DFT results

monoclinic TeSe (C2, no. 5), neutral vacant tellurium site (Va_Te) (site 2 of 2), 36-atom cell by r2SCAN -> computed largest spacing between adjacent energy levels near the Fermi level 0.609 eV, computed E_LUMO − E_HOMO 0.609 eV; vs lab value: undoped Se0.5Te0.5 (alloy, P3121): optical gap 0.75 eV (approximate, nominal composition, optical absorption)
Sc2In2AlN5 (R3m) by PBEsol -> computed largest spacing between adjacent energy levels near the Fermi level 0.920 eV, computed E_LUMO − E_HOMO 0.920 eV
Y2Ge2O7 (C2/m), Hf substituting for Y, 1 in 6 by PBEsol -> computed largest spacing between adjacent energy levels near the Fermi level 3.700 eV, computed E_LUMO − E_HOMO 0.000 eV
trigonal ordered W0.5Mo0.5S0.5Se1.5 (P3m1, no. 156) by GFN1-xTB (tight binding) (remark: doubtful: it relaxed to a cell whose proportions differ from the given one's by over 8%) -> computed largest spacing between adjacent energy levels near the Fermi level 0.852 eV, computed E_LUMO − E_HOMO 0.852 eV
orthorhombic YSc4N5 (Immm, no. 71) by r2SCAN -> computed largest spacing between adjacent energy levels near the Fermi level 0.375 eV, computed E_LUMO − E_HOMO 0.375 eV
orthorhombic ordered AlP0.75As0.25 (Amm2, no. 38), under -1% of biaxial strain in the (001) plane by revPBE -> computed largest spacing between adjacent energy levels near the Fermi level 1.306 eV, computed E_LUMO − E_HOMO 1.306 eV
monoclinic ordered Hf0.5Zr0.5SiO4 (Pm, no. 6) by HSE06 -> computed largest spacing between adjacent energy levels near the Fermi level 5.912 eV, computed E_LUMO − E_HOMO 5.912 eV
monoclinic ordered In0.5Ga0.5S0.5Se0.5 (Cm, no. 8) by rSCAN -> computed largest spacing between adjacent energy levels near the Fermi level 1.409 eV, computed E_LUMO − E_HOMO 1.409 eV
MoSSe (P3m1) by PBEsol -> computed largest spacing between adjacent energy levels near the Fermi level 0.597 eV, computed E_LUMO − E_HOMO 0.597 eV; vs lab value: MoSSe (P3m1): band gap 1.96 eV (film, 1 layer, 13 K, scanning tunnelling spectroscopy)
TiO2-II (Pbcn, no. 60) by PBEsol -> computed largest spacing between adjacent energy levels near the Fermi level 2.654 eV, computed E_LUMO − E_HOMO 2.654 eV; vs lab value: TiO2 (Pbcn): band gap 3.18 eV (powder, nanostructure, valence-loss EELS and UV-VIS diffuse reflectance)
Mg3CdO4 (P4/mmm), under -2% of biaxial strain in the (001) plane by PBEsol -> computed largest spacing between adjacent energy levels near the Fermi level 0.947 eV, computed E_LUMO − E_HOMO 0.947 eV
Cd5SeTe4 (R3m) by PBE -> computed largest spacing between adjacent energy levels near the Fermi level 0.337 eV, computed E_LUMO − E_HOMO 0.337 eV; vs lab value: Cd5SeTe4 (alloy, F-43m): band gap 1.43 eV (photoluminescence)
trigonal ordered W0.25Mo0.75Se0.5Te1.5 (P3m1, no. 156) by rVV10 -> computed largest spacing between adjacent energy levels near the Fermi level 0.216 eV, computed E_LUMO − E_HOMO 0.216 eV
triclinic Si2GeN4 (P1, no. 1), antimony incorporated on the germanium sublattice (Sb_Ge) (site 2 of 4), 1 in 4 by r2SCAN -> computed largest spacing between adjacent energy levels near the Fermi level 2.015 eV, computed E_LUMO − E_HOMO 0.704 eV
monoclinic ordered Sc0.6In0.4N (C2/m, no. 12), hafnium incorporated on the scandium sublattice (Hf_Sc) (site 1 of 2), 1 in 9 by PBE -> computed largest spacing between adjacent energy levels near the Fermi level 1.412 eV, computed E_LUMO − E_HOMO 0.000 eV
hexagonal ordered CsMgBr1.5I1.5 (P-6m2, no. 187), aluminum incorporated on the magnesium sublattice (Al_Mg), 1 in 6 by HSE06 -> computed largest spacing between adjacent energy levels near the Fermi level 2.465 eV, computed E_LUMO − E_HOMO 1.054 eV, net μ_spin per cell 1 μ_B, maximum site-projected spin moment 0.298 μ_B
wurtzite AlN, under +1% of biaxial strain in the (0001) plane by r²SCANh -> computed largest spacing between adjacent energy levels near the Fermi level 5.421 eV, computed E_LUMO − E_HOMO 5.421 eV; vs lab value: unstrained AlN (hexagonal, P63mc): band gap 6.0 eV
β-LiAlH4 by PBE -> computed largest spacing between adjacent energy levels near the Fermi level 3.856 eV, computed E_LUMO − E_HOMO 3.856 eV
tetragonal PbS (I4/mmm, no. 139), under +2.25% of biaxial strain in the (001) plane by HSE06 -> computed largest spacing between adjacent energy levels near the Fermi level 1.119 eV, computed E_LUMO − E_HOMO 1.119 eV; vs lab value: unstrained PbS (Fm-3m): band gap 0.41 eV (bulk)
orthorhombic ordered GeZr0.5Ti0.5O4 (C222, no. 21) by HSE06 -> computed largest spacing between adjacent energy levels near the Fermi level 4.568 eV, computed E_LUMO − E_HOMO 4.568 eV
MgZnO2 (P3m1) by HSE03 -> computed largest spacing between adjacent energy levels near the Fermi level 3.262 eV, computed E_LUMO − E_HOMO 3.262 eV; vs lab value: Mg0.5Zn0.5O (alloy): band gap 4.5 eV (film, metastable solid solution)
trigonal InAl5N6 (P3m1, no. 156), silicon incorporated on the aluminum sublattice (Si_Al) (site 3 of 5), 1 in 20 by PBE -> computed largest spacing between adjacent energy levels near the Fermi level 1.218 eV, computed E_LUMO − E_HOMO 0.000 eV
orthorhombic PbAl2S4 (Cccm, no. 66) by HSE06 -> computed largest spacing between adjacent energy levels near the Fermi level 3.499 eV, computed E_LUMO − E_HOMO 3.499 eV
trigonal ordered Ga0.5Al0.5N (P3m1, no. 156), carbon incorporated on the nitrogen sublattice (C_N) (next to 3 Al and 1 Ga), 1 in 18 by PBE -> computed largest spacing between adjacent energy levels near the Fermi level 2.650 eV, computed E_LUMO − E_HOMO 0.000 eV